Computed values

| compound | space group | case | functional | remark | result | experiment |
|---|---|---|---|---|---|---|
| Cl3 Cs1 Eu1 | Pnma, orthorhombic | - | r2SCAN+rVV10 | - | modulus of elasticity in shear 9 GPa; tensile modulus 24 GPa | - |
| C2 Mo1 V1 | P63/mmc, hexagonal | - | PBE | - | ΔH_f -0.22 eV per atom | - |
| brucite (Mg(OH)2) | - | treated as non-magnetic | r2SCAN+rVV10 | - | calculated energy band gap 5.25 eV | - |
| ZrCo3Si2 | P6/mmm | - | r2SCAN | - | atomic volume 12.6 Å³ per atom | - |
| Li2AuF5 | I4/mcm | - | HSE06 | - | calculated energy band gap 4.00 eV | - |
| B2 Fe2 O5 | P-1, triclinic | - | PBE | - | calculated lowest direct bandgap 0.41 eV | band gap = 3.6 eV (absorption edge from diffuse reflectance) |
| Al1 Cr1 O2 | R-3m, rhombohedral | - | r2SCAN+U | - | maximum local magnetic moment 2.98 μB; magnetization 0.00 T; magnitude of the spin polarization at the Fermi level 0.0 %; E(lowest non-FM order) − E(FM) -415 meV per magnetic atom | - |
| B1 Rb1 Si1 | C2/m, monoclinic | - | PBEsol | - | calculated energy band gap 0.00 eV | - |
| anti-Ruddlesden-Popper Ca4Sb2O | I4/mmm, tetragonal | - | r2SCAN+rVV10 | - | modulus of elasticity in shear 38 GPa; tensile modulus 93 GPa | - |
| Ag2 Cd1 O2 | P41212, tetragonal | - | HSE06 | - | atomic volume 16.7 Å³ per atom | - |
| Ba2 Bi1 N2 Rh1 | P4/mmm, tetragonal | - | r2SCAN+rVV10 | - | atomic volume 26.3 Å³ per atom | - |
| K2 O4 Tl1 V1 | Ccc2, orthorhombic | - | r2SCAN | - | calculated energy band gap 2.30 eV | - |
| P2 S8 | C2221, orthorhombic | - | r2SCAN+D4 | - | calculated lowest direct bandgap 2.11 eV | - |
| Ca1 Fe1 Si1 | P4/nmm, tetragonal | - | r2SCAN | - | net spin moment 0.00 Bohr magnetons per atom | - |
| K1 O2 Y1 | R-3m, rhombohedral | - | r2SCAN+rVV10 | - | calculated energy band gap 4.51 eV | - |
| K2LiNbO4 | Cmc21 | - | HSE06 | - | calculated lowest direct bandgap 5.49 eV | - |
| Co1 Ir2 Rh1 | P4/mmm, tetragonal | - | r2SCAN | - | ΔH_f 0.02 eV per atom | - |
| teepleite (Na2[B(OH)4]Cl) | - | - | evGW0 from r2SCAN | - | minimum direct band gap (evGW0) 9.26 eV | - |
| AsO2Cl3 | Cc | - | r2SCAN | - | ρ 2.30 g/cm3; signed distance to the hull of all other phases (positive above) 141 meV atom⁻¹; cohesive energy E_c 2.66 eV per atom | - |
| La2InGa2 | Pmmm | - | r2SCAN | - | calculated energy band gap 0.00 eV | - |
| Fe1 S1 Se3 Zn3 | Pmm2, orthorhombic | - | r2SCAN | - | atomic volume 21.9 Å³ per atom | - |
| P3 S1 U3 | Cc, monoclinic | - | r2SCAN | - | maximum local magnetic moment 2.13 μB; magnetization 0.56 T; magnitude of the spin polarization at the Fermi level 100 %; E(lowest non-FM order) − E(FM) 31 meV per magnetic atom | - |
| Bi2 Hf5 S13 | C2/m, monoclinic | - | HSE06 | - | calculated lowest direct bandgap 1.97 eV | - |
| Sr8Mn2As2O7 | R-3m | - | r2SCAN | - | ρ 5.06 g/cm3; signed distance to the hull of all other phases (positive above) 95 meV atom⁻¹; cohesive energy E_c 4.79 eV per atom | - |
| B20 CrGe | P213, cubic | - | PBE | - | maximum local magnetic moment 1.52 μB; magnetization 0.00 T; magnitude of the spin polarization at the Fermi level 0.0 %; E(lowest non-FM order) − E(FM) -3 meV per magnetic atom | - |
| As1 Au1 F8 | P-1, triclinic | - | r2SCAN+D4 | - | ρ 4.76 g/cm3 | - |
| K1 O6 U2 | P4/nmm, tetragonal | - | r2SCAN | the magnetic order is undecided | maximum local magnetic moment 0.89 μB; magnetization 0.00 T; E(lowest non-FM order) − E(FM) 0.0 meV per magnetic atom | - |
| Cd1 P2 Sr2 | Cmc21, orthorhombic | - | HSEsol | - | net spin moment 0.00 Bohr magnetons per atom | - |
| hexagonal Eu(OH)3 | - | - | r2SCAN | the magnetic order is undecided | maximum local magnetic moment 5.98 μB; magnetization 1.10 T; E(lowest non-FM order) − E(FM) 0.0 meV per magnetic atom | - |
| H1 N1 Sr2 | R-3m, rhombohedral | - | G0W0 from r2SCAN | - | smallest vertical quasi-particle gap at the G₀W₀ level with an r²SCAN reference 2.98 eV; r2SCAN-based G0W0 direct–fundamental gap difference 0.00 eV | - |
| Ca2SnO4 | Pbam | - | r2SCAN | - | r2SCAN electronic dielectric constant 3.66 | - |
| ordered Sr0.5Ca0.5Te | Pnma, orthorhombic | - | PBE | - | net spin moment 0.00 Bohr magnetons per atom | - |